{"formula": "Ni4SiGe3", "sg": "Pm", "case": "(001) plane strained biaxially by +2%", "xc": "PET-OMAD-S (machine-learned potential)", "cell volume per atom [A^3/atom]": 13.0}
{"formula": "HfTi2TaSi4", "sg": "Pmmm", "case": "P = 8 GPa", "xc": "GGA-PBEsol", "cell volume per atom [A^3/atom]": 14.5}
{"formula": "MgZnO2", "sg": "Cm", "case": "P = 12 GPa", "xc": "MACE-MPA-0 (machine-learned potential)", "cell volume per atom [A^3/atom]": 11.3}
{"formula": "CrPtTe4", "sg": "P-3m1", "xc": "PET-OMat-S (machine-learned potential)", "cell volume per atom [A^3/atom]": 26.2}
{"formula": "InGaPAs", "sg": "P3m1", "xc": "PET-OMAD-S+D3(BJ) (machine-learned potential)", "cell volume per atom [A^3/atom]": 23.4}
{"formula": "CrNb3S6", "sg": "P6322", "case": "(10-10) plane strained biaxially by +1.5%", "xc": "GGA-PBEsol", "cell volume per atom [A^3/atom]": 17.2}
{"formula": "NiTa2", "sg": "Fm-3m", "xc": "GGA-PBE", "cell volume per atom [A^3/atom]": 17.6, "measured": "NiTa2 (I4/mcm): volume = 15.55 Å³/atom (diffraction)"}
{"formula": "Sr2HfZrN4", "sg": "C2/m", "case": "+3% uniaxial strain along [100]", "xc": "GGA-PBEsol", "cell volume per atom [A^3/atom]": 14.4}